Computed values

Rh4AgCu (space group Amm2, #38), constrained to the Co4AgCu lattice by SOGGA => calculated E_gap 0.00 eV
Pb2HgSeTe2 (space group Imm2, #44) by vdW-DF-cx => calculated E_gap 0.00 eV
RuZn7 (space group Fm-3m, #225) by PBEsol => calculated E_gap 0.00 eV
Al6C3N2 (space group R-3m, #166), -1% strain applied along the [1-100] axis by GAM => calculated E_gap 0.00 eV
RuNi3Co2 (space group P3m1) by LDA => calculated E_gap 0.00 eV
H-type lanthanum disilicate (space group P-1, #2), -0.8% strain applied along the [010] axis by SCAN => calculated E_gap 5.51 eV
hafnium disulfide (space group Pa-3, #205) by r2SCAN => calculated E_gap 0.76 eV [measured: HfS2 (P-3m1): band gap = 1.96 eV (n-type)]
CaSnO3 (space group R-3) by GLLB-SC => calculated E_gap 5.93 eV [measured: band gap = 4.4 eV (powder, optical absorption)]
NiAg (space group Pmma, #51) by r2SCAN => calculated E_gap 0.00 eV
CoTi2Si2 (space group C2/m, #12) by HSE06 => calculated E_gap 0.00 eV
AlAs2GaN4 (space group I-4, #82), constrained to the AlIn2GaN4 lattice by HSE06 => calculated E_gap 0.00 eV
YRu2BP (space group Cmcm) by HSE06 => calculated E_gap 0.00 eV
copper germanium selenide (space group Cc, #9), shear strain of +3.6% between the [100] and [010] directions by PBEsol => calculated E_gap 0.00 eV [measured: unstrained Cu2GeSe3 (Cc): band gap = 0.81 eV (300 K, optical absorption edge)]
SnHgZn2S4 (space group I-42m, #121), (001) in-plane biaxial strain of -3% by DD-PBE0 => calculated E_gap 1.72 eV
Li2CaY3S6 (space group C2/m, #12) by LDA => calculated E_gap 0.00 eV
CH3F2NOS (space group P-1, #2) by HSE06+D3(BJ) => calculated E_gap 6.72 eV